{"compound": "tetragonal Pr2SnGe2", "space_group": "No. 127", "method": "PBEsol", "remark": "doubtful: the run may have ended in a false, metastable or unconverged electronic or spin state", "net moment [μB/atom]": 0.92}
{"compound": "orthorhombic IrPtSi2", "space_group": "No. 31", "method": "revTPSS", "remark": "doubtful: the average over energy may be far from the value at the Fermi level itself, and can even change the other way", "density of states within about 0.4 eV of the Fermi level [states/eV per atom]": 0.146}
{"compound": "(100) orthorhombic PtNi2 surface", "space_group": "No. 71", "system": "6.7 Å thin film", "method": "PBEsol", "remark": "doubtful: it includes the strain energy of another functional's geometry", "surface energy [J/m2]": 2.42}
{"compound": "(100) Cu2Sb-type manganese aluminum germanide surface", "system": "9.7 Å thin film", "method": "vdW-DF2", "density of states within about 0.2 eV of the Fermi level [states/eV per atom]": 0.523, "spin polarisation near the Fermi level [%]": -9.24, "largest spin moment on one atom [μB]": 2.897}
{"compound": "SiGe", "space_group": "I-4m2", "system": "As substituting for Ge (next to 2 Ge and 2 Si), under -0.8% of biaxial strain in the (001) plane, 1 in 15", "method": "PBEsol", "lattice constant a [Å]": 3.891, "lattice constant c [Å]": 16.81, "mean distance from the doped site to its 4 nearest neighbours [Å]": 2.453, "change in volume per atom [%]": 0.079}
{"compound": "(11-20) rhombohedral ordered ZnS0.5Se0.5 surface", "space_group": "No. 160", "system": "4.0 Å thin film", "method": "HSE06@PBE", "ionization energy [eV]": 6.76}
{"compound": "(010) alpha-tin(II) sulfide surface", "space_group": "No. 62", "system": "6.0 Å thin film", "method": "PBE", "ionization energy [eV]": 5.15, "expt.": "SnS (Pnma): ionisation energy 4.71 eV (single crystal, 300 K, XPS)"}
{"compound": "trigonal NbWMo", "space_group": "No. 156", "system": "Zr atom occupying a Nb lattice site (ZrNb), site fraction 1/9", "method": "r2SCAN", "density of states within about 0.4 eV of the Fermi level [states/eV per atom]": 0.515}
{"compound": "tetragonal ordered CdSe0.5S0.5", "space_group": "No. 115", "system": "neutral Se vacancy (VSe), periodic cell with 32 atoms", "method": "PBEsol", "mean outward shift of the defect site's first shell of neighbours [Å]": -0.366, "largest shift of a host atom [Å]": 0.661}
{"compound": "rhombohedral GaAlB2N4", "space_group": "No. 160", "system": "Ge atom occupying a Ga lattice site (GeGa), site fraction 1/4", "method": "mBJ", "calculated widest gap near the Fermi level [eV]": 3.834, "calculated gap between filled and empty levels [eV]": 0.000}
{"compound": "(11-20) trigonal GaBP2 surface", "space_group": "No. 156", "system": "3.5 Å thin film", "method": "optB88-vdW", "electron affinity [eV]": 4.28}
{"compound": "orthorhombic AgAuO", "space_group": "No. 67", "system": "neutral Au-on-Ag antisite (AuAg), pure-element reservoirs, 24-atom supercell", "method": "PBEsol", "defect formation energy [eV]": 0.40}
{"compound": "NbW", "space_group": "P21/m", "method": "PBE", "calculated band gap [eV]": 0.00}
{"compound": "trigonal SrGa2H2", "space_group": "No. 164", "method": "PBE", "density of states within about 0.4 eV of the Fermi level [states/eV per atom]": 0.060}
{"compound": "(11-20) hexagonal AlZr surface", "space_group": "No. 187", "system": "10.8 Å thin film", "method": "vdW-DF", "remark": "doubtful: it includes the strain energy of another functional's geometry", "surface energy [J/m2]": 1.24}
{"compound": "HfZrO4", "space_group": "C2/m", "system": "sheet, 2 layers", "method": "HSE06@PBE", "electron affinity [eV]": 2.74}
{"compound": "tetragonal Co2B (dicobalt boride)", "space_group": "No. 140", "system": "(101) slab, 6.4 Å thin film", "method": "LDA", "work function [eV]": 5.10}
{"compound": "cubic SrTiO3", "space_group": "Pm-3m", "system": "La substituting for Sr, 1 in 8", "method": "PBE", "lattice constant a [Å]": 3.940, "mean distance from the doped site to its 12 nearest neighbours [Å]": 2.739, "change in volume per atom [%]": 0.166}
{"compound": "monoclinic MgCd2ZnS4", "space_group": "No. 6", "system": "neutral interstitial Cu atom (Cu_i), pure-element reservoirs, 32-atom supercell", "method": "PBE+D3(BJ)", "remark": "doubtful: it includes the strain energy of another functional's geometry", "defect formation energy [eV]": 2.38}
{"compound": "tetragonal SrPbHfTiO6", "space_group": "No. 82", "method": "PBEsol", "lattice constant a [Å]": 5.620, "lattice constant c [Å]": 8.072}
{"compound": "alpha-tin(II) selenide", "system": "free-standing 2D crystal, number of layers: 2", "method": "PBE0@PBE", "electron affinity [eV]": 2.98, "expt.": "SnSe (orthorhombic (GeS-type, Pnma)): electron affinity 4.03 eV ((100) face, photoemission plus optical absorption)"}
{"compound": "(110) zinc-blende gallium(III) phosphide surface", "system": "17.5 Å thin film", "method": "HSE06@PBE", "electron affinity [eV]": 3.98, "expt.": "electron affinity 3.45 eV (single crystal, (110) face, cleaved surface, approximate preliminary value, photoemission)"}
{"compound": "CrBr2Cl", "system": "free-standing 2D crystal", "method": "HSEsol", "electron affinity [eV]": 4.35}
{"compound": "monoclinic BeGeP2", "space_group": "No. 8", "method": "PET-OMat-S (machine-learned potential)", "volume [Å³/atom]": 17.8}
{"compound": "tetragonal PbTiO3", "space_group": "P4mm", "method": "PBEsol", "lattice constant a [Å]": 3.874, "lattice constant c [Å]": 4.194, "expt.": "a = 3.902, c = 4.156 Å (tetragonal perovskite, single crystal, 298 K, neutron diffraction)"}
{"compound": "(11-20) rhombohedral germanium monotelluride surface", "system": "12.7 Å thin film", "method": "r2SCAN", "ionization energy [eV]": 4.90}
{"compound": "(0001) trigonal tellurium surface", "space_group": "No. 152", "system": "11.9 Å thin film", "method": "HSEsol", "ionization energy [eV]": 5.79, "expt.": "Te (P3121): ionisation energy 4.9 eV (sum of gap and electron affinity)"}
{"compound": "(100) orthorhombic AgCuAl2 surface", "space_group": "No. 44", "system": "7.3 Å thin film", "method": "PBE", "surface energy [J/m2]": 0.91}
{"compound": "HfNiSi", "space_group": "I-4m2", "system": "under -0.75% of biaxial strain in the (001) plane (on the ordered crystal's own axes)", "method": "PBE", "calculated widest gap near the Fermi level [eV]": 0.648, "calculated gap between filled and empty levels [eV]": 0.648}
{"compound": "3R-molybdenum(IV) sulfide", "space_group": "No. 160", "method": "LDA", "calculated band gap [eV]": 0.68}
{"compound": "(10-10) rhombohedral SrCu4As2 surface", "space_group": "No. 166", "system": "3.6 Å thin film", "method": "r2SCAN", "work function [eV]": 3.80}
{"compound": "(0001) A-lanthanum(III) oxide surface", "system": "18.1 Å thin film", "method": "PBEsol", "surface energy [J/m2]": 0.77}